Calculated properties

[G0W0@HSE06] CsTmCdTe3 (Cmcm, no. 63), lattice parameters and atomic positions from r2SCAN+rVV10 (remark: 4f levels left out): computed Eg (direct) = 3.01 eV [experiment: band gap 2.01 eV (orthorhombic)]
[LDA] antifluorite Mg2Ge (Fm-3m): longitudinal sound speed cl = 6.08 km/s, shear wave velocity = 3.83 km/s, Debye characteristic temperature = 457 K [experiment: Debye temperature 363 K (300 K)]
[LC-ωPBE] Ru2Ge3 (P-4c2), on the r2SCAN structure: computed Eg (direct) = 4.71 eV [experiment: band gap 0.34 eV (tetragonal high-temperature phase, high-temperature phase, gap derived from resistivity, resistivity vs temperature)]
[PBE+D3] perovskite KCoF3 (Pm-3m): high-frequency relative permittivity = 3.05 [experiment: electronic permittivity 2.18 (infrared reflectivity fit)]